Calculated properties

Task: estimate the DFT-PBEsol result for Mg₂HgZn₂Se₅ (magnesium mercury zinc selenide) [R3m] (remark: without LO-TO splitting).
Answer: highest optical phonon frequency at Γ 319 1/cm

Q: What does DFT-HSE06 give for the Ba-Ag-Pd-Zn compound Ba₂Ag₃PdZn₄ [C222]?
A: The mean density of states in a window of roughly ±0.4 eV centred on E_F is 0.394 states/eV per atom.

Q: What does r2SCAN+SOC give for a Cl_{S} center (site 2 of 3) in Mg₂Pb₄S₃Se₃ [P1] (1 out of 6) (remark: doubtful: it includes the strain energy of another functional's geometry)?
A: The substitution energy is -0.19 eV.

Task: estimate the DFT-PBEsol result for the (100) surface of CoNi2Si6 [C2/m] (5.7 Å film) (remark: doubtful).
Answer: mean density of states in a window of roughly ±0.2 eV centred on E_F 0.483 states/eV per atom

Task: estimate the MS1 result for a neutral Zn_{Y} center in Y-Ni-Zn compound YNi₂Zn₃ [P6/mmm] (36-site supercell).
Answer: mean density of states in a window of roughly ±0.4 eV centred on E_F 0.584 states/eV per atom

Task: estimate the DFT-HSE06 result for a (11-20) slab of Co-Cu compound Co₅Cu [P-6m2] (t_film = 3.7 Å) (remark: doubtful: it includes the strain energy of another functional's geometry).
Answer: surface energy per unit area 1.57 J/m^2

Task: estimate the DFT (LDA) result for a Cd_{Al} center in Co-Al compound CoAl₂ [P4/mmm] (1 out of 16).
Answer: mean density of states in a window of roughly ±0.4 eV centred on E_F 0.455 states/eV per atom

Q: What does vdW-DF3-opt1 give for a neutral Sr vacancy in SrBiAs [Cmcm] (30-atom cell) (remark: doubtful)?
A: The mean density of states in a window of roughly ±0.4 eV centred on E_F is 0.405 states/eV per atom.

Task: estimate the PET-OMat-S (machine-learned potential) result for a Ru_{Si} center in beta-molybdenum disilicide [P6₂22] (1 out of 18).
Answer: substitution energy 1.38 eV

Task: estimate the DSH result for a C_{N} center (next to 1 Ga, 2 Ge and 1 Zn) in Zn₃Ga₂Ge₃N₈ [P-4] (1 out of 16).
Answer: theoretical largest energy gap near the Fermi level 1.309 eV, theoretical ε(lowest unoccupied) − ε(highest occupied) 1.127 eV, total magnetic moment per cell 1 μ_B and largest atomic spin magnetic moment 0.416 μ_B

Task: estimate the DFT-r2SCAN result for an In_{Si} center in Ag₂CuSiS₄ [I-4] (1 out of 4).
Answer: substitution energy 1.17 eV

Task: estimate the r2SCAN+rVV10 result for a Mn_{Ni} center in Hf₄NiSi (hafnium nickel silicide) [I422] (1 out of 4).
Answer: substitution energy 1.11 eV

Task: estimate the HSE03 result for a thin film exposing the (100) face of YMn₂GeSi (~8 Å thick, outermost Mn replaced by Cr) (remark: doubtful).
Answer: work function φ 4.14 eV

Q: What does BEEF-vdW give for PdFeOTe(101) surface [P4/nmm] (t_film = 7.0 Å)?
A: The mean density of states in a window of roughly ±0.2 eV centred on E_F is 0.764 states/eV per atom, the spin polarisation of the electronic states near the Fermi level is -40.93 % and the largest atomic spin magnetic moment is 3.308 μ_B.

Q: What does rev-vdW-DF2 give for a Se_{S} center in CaPd₃S₄ (calcium palladium sulfide) [Pm-3n] (1 out of 16)?
A: The theoretical ε(lowest unoccupied) − ε(highest occupied) is 0.000 eV.

Q: What does DFT (LDA) give for a Sb_{Zn} center (next to 1 Se and 3 Te) in MgZn₃Se₂Te₂ [P3m1] (1 out of 12) (remark: doubtful: it includes the strain energy of another functional's geometry)?
A: The substitution energy is 2.51 eV.

Q: What does DFT-PBEsol give for a neutral Hᵢ center in Mg-Au-Zn compound Mg₃Au₂Zn₂ [Cmmm] (relative to the pure elements, supercell of 28 atoms)?
A: The ΔE_f is 0.43 eV.

Q: What does DFT-PBEsol give for a (110) slab of W-Mn-Ga compound WMn₂Ga [Fm-3m] (t_film = 8.3 Å)?
A: The work function φ is 4.86 eV.

Task: estimate the DFT-HSE06 result for a Se_{O} center in magnesium aluminate spinel (12.5% Se substitution).
Answer: lattice constant a 8.383 angstrom, average distance from the dopant site to its 4 nearest neighbors 2.343 angstrom and volumetric strain based on volume per atom 11.83 %

Task: estimate the DFT-HSE06 result for a neutral V_{Mo} center (next to 4 Mo and 4 Nb) in Nb-Mo compound Nb₇Mo₅ [Cmmm] (24-site supercell).
Answer: mean density of states in a window of roughly ±0.4 eV centred on E_F 0.782 states/eV per atom

Task: estimate the DFT-HSE06 result for the (10-10) surface of MgAu4CuAl2 [R-3m] (6.4 Å film) (remark: doubtful: it includes the strain energy of another functional's geometry).
Answer: surface energy per unit area 1.01 J/m^2

Task: estimate the DFT-PBEsol result for a Zn_{Ag} center in Pt-Ag-Cu compound PtAg₂Cu₃ [Pmmm] (1 out of 12).
Answer: mean density of states in a window of roughly ±0.4 eV centred on E_F 0.336 states/eV per atom

Task: estimate the PBEsol+D3(BJ) result for MgCd₄S₅ (magnesium cadmium sulfide) [I-4m2].
Answer: directional harmonic mean hole mass ⟨1/m_h*⟩⁻¹ 0.373 m0

Task: estimate the vdW-DF2 result for Sb substituting for Bi in Sc2PBi [P63/mmc] (1 in 8).
Answer: mean density of states in a window of roughly ±0.4 eV centred on E_F 0.467 states/eV per atom

Q: What does DFT-r2SCAN give for the Fe-Ni-Zn compound FeNiZn₂ [P4/mmm]?
A: The lattice constant a is 2.613 angstrom and the unit-cell parameter c is 7.098 angstrom.

Q: What does DFT-PBEsol give for Ag₃AuSb₄Te₄ [Cm]?
A: The incompressibility is 41 GPa.

Q: What does DFT-PBEsol give for Si substituting for Sb in La3SbO3 [P-1] (1 in 4) (remark: doubtful)?
A: The total magnetic moment per cell is 0.331 μ_B and the largest atomic spin magnetic moment is 0.104 μ_B.

Q: What does MACE-MPA-0 (machine-learned potential) give for the (110) surface of W3Mo4 [C2/m] (4.3 Å film)?
A: The surface energy per unit area is 3.03 J/m^2.

Task: estimate the EAM (force field) result for body-centered cubic gold.
Answer: volume per atom 17.0 Å^3/atom
In the lab, Au (Fm-3m) shows a volume of 16.96 Å³/atom (diffraction).

Task: estimate the optB88-vdW result for a sheet of Ni2SeS3 [P-3m1] (1 layer) (remark: doubtful: it includes the strain energy of another functional's geometry).
Answer: enthalpy of formation -0.26 eV/atom

Task: estimate the DFT-r2SCAN result for a (001) slab of Mn-Ga compound MnGa₁₂ [Im-3] (t_film = 7.5 Å).
Answer: magnetic moment 0.27 μB per atom

Task: estimate the r2SCAN+rVV10 result for a (010) slab of W-Mo compound W₃Mo₂ [Fmmm] (t_film = 8.9 Å).
Answer: work function φ 4.91 eV